DFT results

compound & space group & case & functional & remark & result & experiment \\
\hline
Mo$_{3}$W$_{5}$N$_{8}$ & C2/m, monoclinic & -2.4% strain applied along the [001] axis & TPSS & - & density of states within about 0.4 eV of the Fermi level 0.404 states/eV per atom; energy relative to the unstrained cell 12.84 meV/atom; uniaxial stress, positive in tension -16.55 GPa & - \\
yttrium oxide (Y$_{2}$O$_{3}$) & Pbcn, orthorhombic & - & PBE & - & volume 14.3 Å³ per atom & Y2O3 (Ia-3): volume 14.91 Å³/atom (diffraction) \\
Cs$_{2}$AgCuO$_{2}$ & C2/m, monoclinic & - & MACE-MPA-0 (machine-learned potential) & - & bulk modulus 18 GPa & - \\
fluorite cadmium fluoride & - & - & LDA & - & density 6.724 g/cm³; mean distance to the nearest neighbour 2.293 Å; lattice constant a 5.296 Å; mean distance from the Cd site to its 8 nearest neighbours 2.293 Å & density 6.351 g/cm³ (CaF2 type, powder, 303 K, X-ray diffraction), a = 5.393 Å (300 K) \\
CaAl$_{2}$Si$_{2}$ & P$\bar{3}$m1, trigonal & - & optB88-vdW & - & density of states within about 0.2 eV of the Fermi level 0.124 states/eV per atom & - \\
NaCl-type thallium iodide & - & - & LDA & - & formation energy -0.81 eV per atom & TlI (α): formation enthalpy -29.56 kcal/mol (298 K) \\
Pt2Sb & P4/nmm & - & SevenNet-l3i5 (machine-learned potential) & without LO-TO splitting & highest zone-center phonon frequency 176 cm⁻¹ & - \\
TaTiSe$_{4}$ & P$\bar{3}$m1, trigonal & - & PBE+D3(BJ) & - & density 7.111 g/cm³; mean distance to the nearest neighbour 2.577 Å; lattice constant a 3.437 Å; lattice constant c 24.86 Å; mean distance from the Ti site to its 6 nearest neighbours 2.557 Å & - \\
HfZr$_{2}$N$_{3}$ & P$\bar{3}$m1, trigonal & - & PBE & doubtful: it includes the strain energy of another functional's geometry & energy relative to the P-6m2 order 0.953 meV/atom & - \\
Mn3P4O6F6 & I-43m & - & PBE+U & - & lattice constant a 8.333 Å & - \\
Ba$_{2}$TiSnO$_{6}$ & P4/mmm, tetragonal & -1.2% strain applied along the [001] axis & LDA+U & - & energy relative to the unstrained cell 1.634 meV/atom; uniaxial stress, positive in tension -3.478 GPa & - \\
MnBi$_{2}$S$_{4}$ & - & two-dimensional crystal & HSE06 & - & net magnetic moment 0.71 μB per atom & - \\
RhPtAl$_{2}$ & P4/mmm, tetragonal & under biaxial strain of -2.25% in the (001) plane & r2SCAN & - & volume 13.8 Å³ per atom & - \\
GaYN$_{2}$ & Cm, monoclinic & - & PET-OMAD-S (machine-learned potential) & - & volume 14.1 Å³ per atom & - \\
Zn$_{3}$SeTe$_{2}$ & I$\bar{4}$m2, tetragonal & +2.4% strain along [001], no Poisson relaxation & Stillinger-Weber (force field) & - & energy relative to the unstrained cell 4.207 meV/atom; uniaxial stress, positive in tension 2.129 GPa & - \\
SnZnSeTe & Pm, monoclinic & - & PET-OMat-S (machine-learned potential) & without LO-TO splitting & highest zone-center phonon frequency 220 cm⁻¹ & - \\
MgZnO2 & P3m1 & - & MACE-MPA-0 (machine-learned potential) & - & energy relative to the P4mm structure -36.90 meV/atom & - \\
TaW$_{2}$ & I4/mmm, tetragonal & - & PBE & - & resistivity times mean free path, ρλ (in the basal plane) 9.621 10⁻¹⁶ Ω m²; resistivity times mean free path, ρλ (along c) 11.37 10⁻¹⁶ Ω m² & - \\
Nb2AsP & Imm2 & -1% biaxial strain in the (001) plane & PET-OMAD-S (machine-learned potential) & without LO-TO splitting & highest zone-center phonon frequency 368 cm⁻¹ & - \\
Sn$_{6}$S$_{5}$Se & Amm2, orthorhombic & pressure: 1 GPa & PET-MAD-S 1.6 (machine-learned potential) & - & volume 24.4 Å³ per atom & - \\
Pu2C3-type yttrium sesquicarbide & - & under biaxial strain of +2.25% in the (001) plane & PBEsol & - & volume 14.0 Å³ per atom & - \\
Nb$_{3}$VC$_{2}$N$_{2}$ & Cm, monoclinic & - & LAK & doubtful: it includes the strain energy of another functional's geometry & formation energy -0.68 eV per atom & - \\
NiCoSi & F$\bar{4}$3m, cubic & - & PBEsol & doubtful & density of states within about 0.2 eV of the Fermi level 0.978 states/eV per atom & - \\
CdZnS$_{2}$ & P3m1, trigonal & biaxially strained by +2% in the (0001) plane, cell otherwise fixed & PBEsol & - & mean distance to the nearest neighbour 2.401 Å; shortest distance from Zn to its first shell of neighbours 2.336 Å; longest distance from Zn to its first shell of neighbours 2.420 Å & - \\